First-principles data

| Crystal | Space group | System | Method | Calculated direct gap Eg,dir [eV] | observed |
|---|---|---|---|---|---|
| CsCl-type caesium bromide | No. 221 | (110) surface, t_film = 9.0 Å | PBEsol | 3.861 | bulk CsBr (Pm-3m): band gap = 7.3 eV |